Simulation summary

Task: estimate the GGA-PBEsol result for PdS6Ta2 (C2/m, #12).
Answer: cell volume per atom 19 Å3/atom
Experimentally, it has a volume of 19.25 Å³/atom (diffraction).